With HSE06+BSE, we obtain for K3TeO4F (space group #215) a binding energy E_bind of the lowest momentum-direct exciton of 2.704 eV and a lowest dipole-allowed exciton energy of 3.527 eV.
Calculations on Ni5PbGe (nickel lead germanide) (space group #123) with r²SCAN yield a stiffness matrix element C33 of 234.5 GPa, a stiffness matrix element C44 of 72.47 GPa, a Hill-averaged Poisson ratio of 0.332, a polycrystalline longitudinal sound velocity of 4.928 km s⁻¹, a shear sound speed (polycrystalline) of 2.469 km s⁻¹ and a Debye temperature from elastic wave velocities of 348.7 K.
With BLYP+SOC, we obtain for the Co-Ru-Cu compound CoRu2Cu (space group #123) (remark: doubtful) a total magnetic moment per atom of 0.16 μB per atom.
Calculations on Ag2ZnSiS4 (space group Pc) (-1.5% uniaxial strain along [010]) with PET-OMAD-S (machine-learned potential) yield a strain-induced change in total energy of 0.745 meV per atom and a σ_uniaxial (tensile > 0) of -0.773 GPa.
Calculations on Sr2HfMoO6 (strontium hafnium molybdenum oxide) (space group #225) (in the unit cell of Ba2HfMoO6) with PBEsol (remark: doubtful: the cells may be in different spin or electronic states, so their differences needn't come from the stated change) yield an electronic density of states near the Fermi level (within about 0.2 eV) of 0.418 states/eV per atom.
Calculations on SnTeS4 (space group #2) (ε_biax = -1% in the (100) plane) with rev-vdW-DF2 yield a harmonic average of the effective mass of holes over crystal directions of 0.878 mₑ, a strain-induced change in total energy of 1.147 meV per atom and a mean in-plane normal stress in the tension-positive convention of -0.698 GPa.
With rigid-ion Morse (force field), we obtain for ordered Ba2.5Sr0.5Ti2O7 (space group #38) (uniaxial strain ε = +0.5% along [001]) a strain-induced change in total energy of 0.147 meV per atom and a σ_uniaxial (tensile > 0) of 0.657 GPa.
With AM05, we obtain for Co2Si (cobalt silicide) (space group #225) (remark: doubtful: it includes the strain energy of another functional's geometry) a formation enthalpy of -0.20 eV atom⁻¹. In experiments on Co2Si (Pnma), the formation enthalpy is -117.2 kJ/mol (298 K).
With HSE06, we obtain for cubic perovskite BaTiO3 a cell volume per atom of 12.6 Å³/atom. As measured, it has a volume of 12.87 Å³/atom (diffraction).
With PBEsol, we obtain for the Zn-Ga compound ZnGa3 (space group #123) (uniaxial strain ε = +0.5% along [110]) a cell volume per atom of 16.8 Å³/atom.
With r²SCAN, we obtain for Sb4AlP5 (space group #119) a computed E_gap of 0.00 eV.
Calculations on L12 Fe3Ge (ε_biax = +3% in the (001) plane, all other strains zero) with TPSS yield an electronic density of states near the Fermi level (within about 0.2 eV) of 0.731 states/eV per atom, a ⟨vF⟩ of 3.235 10⁵ m/s, a spin polarization around the Fermi energy of -3.61 % and a maximum local spin moment of 2.471 μ_B. In the lab, unstrained Fe3Ge (Pm-3m) shows an ordered moment of 2.2 μB (for Fe, by magnetisation measurements).